DFT results

| formula | symmetry | case | lab value | functional | remark | work function [eV] |
|---|---|---|---|---|---|---|
| KZnBi intermetallic | No. 129 | (100) facet, 11.8 Å thick | - | rSCAN | - | 3.15 |
| WReS3Te | P21/m | sheet, 2 layers | - | DFT-LDA | - | 4.05 |
| tantalum selenide (TaSe2) | No. 194 | two-dimensional structure, 1 monolayer | TaSe2 (P63/mmc): work function = 5.5 eV (film, 4 layers, in-situ ultraviolet photoemission) | r2SCAN meta-GGA | - | 5.50 |
| PtAu | P4/mmm | (101) surface, 6.4 Å film | - | DFT (PBE) | - | 4.97 |
| Janus PtSSe | P3m1 | sheet, 3 layers | - | rev-vdW-DF2 | doubtful | 4.44 |
| Sc4COCl4 | - | V_Cl (q = 0) (site 1 of 2) in a sheet, cell size N_atoms = 20 | - | DFT (PBEsol) | doubtful | 4.01 |
| NiAs-type VP(10-10) surface | No. 194 | 10.9 Å thick | - | DFT-LDA | doubtful | 5.04 |
| ordered In0.5Ga0.5Se | - | V_Ga (q = 0) in a sheet, cell size N_atoms = 48 | - | PBE+D3(BJ) | - | 5.17 |
| hafnium nickel silicide (HfNi2Si2) | No. 139 | (100) facet, 7.4 Å thick | - | PW91 | - | 4.70 |
| Fe3Ga intermetallic | - | thin (110)-oriented layer, ca. 8 Å thick, outermost iron exchanged for ruthenium | - | DFT (PBE) | - | 4.67 |
| gallium sulfide (GaS) | - | Ga_S (q = 0) in a sheet, cell size N_atoms = 36 | - | DFT (PBE) | - | 5.10 |
| ordered Zr0.25Ti0.75N(11-20) surface | No. 166 | 7.7 Å thick | - | r2SCAN meta-GGA | - | 2.74 |
| CoNi intermetallic | No. 166 | (11-20) facet, 7.3 Å thick | - | r²SCAN+rVV10 | - | 4.39 |
| Ni | - | thin (111)-oriented layer, ca. 10 Å thick, outermost nickel exchanged for silver | - | DFT (PBE) | - | 4.80 |
| ordered Hf0.25Zr0.25Ti0.5N(100) surface | No. 139 | 6.6 Å thick | - | DFT (PBE) | - | 2.30 |
| MoSi2C3(010) surface | No. 44 | 4.8 Å thick | - | DFT-LDA | - | 5.62 |
| Ti5Te2Se2(110) surface | No. 12 | 13.4 Å thick | - | DFT (PBEsol) | - | 3.59 |
| ordered Hf0.5Zr0.5S1.5Te0.5 | - | V_Zr (q = 0) in a sheet, cell size N_atoms = 36 | - | DFT (PBEsol) | doubtful | 5.69 |
| Si2CGe(110) surface | No. 31 | 9.2 Å thick | - | DFT (PBEsol) | - | 4.35 |
| rocksalt YN(110) surface | No. 225 | 8.6 Å thick | - | DFT (PBE) | - | 2.61 |
| ruthenium silicide (Ru2Si) | No. 62 | (001) facet, 7.4 Å thick | - | DFT (PBEsol) | - | 4.73 |
| Mg3Cd | - | (10-11) film, about 7 Å thick | - | DFT (PBEsol) | - | 3.79 |
| TiTaAl6 | C2/m | (010) surface, 5.7 Å film | - | DFT (PBE) | - | 4.09 |
| fcc Ti(001) surface | - | 8.2 Å thick | Ti (P63/mmc): work function = 4.14 eV (mean of literature values, contact potential) | DFT (PBE) | - | 3.99 |
| ordered Zr0.5Ti0.5SSe | No. 6 | two-dimensional structure, 1 monolayer | - | PBE+D3(BJ) | - | 5.43 |
| TiSSe | P63mc | sheet, 2 layers | - | DFT-LDA | - | 5.73 |
| ZrSnS2Se2 | No. 10 | two-dimensional structure, 1 monolayer | - | PBE+D3(BJ) | doubtful | 6.15 |
| AuAg3 | - | (0001) film, about 10 Å thick, with Mg for the outermost Ag | - | DFT (PBEsol) | - | 4.23 |
| CaF2-type CoSi2(111) surface | - | 15.5 Å thick | CoSi2 (Fm-3m): work function = 4.77 eV (photoemission in ultrahigh vacuum) | DFT-LDA | - | 5.27 |
| 2H-NbS2 | - | two-dimensional structure, 3 ML | - | DFT-LDA | - | 6.32 |
| Cu | Fm-3m | (311) surface, 10.8 Å film | work function = 4.42 eV ((311) face) | DFT (PBEsol) | - | 4.54 |
| NbRu2Al intermetallic | No. 123 | (110) facet, 6.6 Å thick | - | DFT (PBE) | - | 4.63 |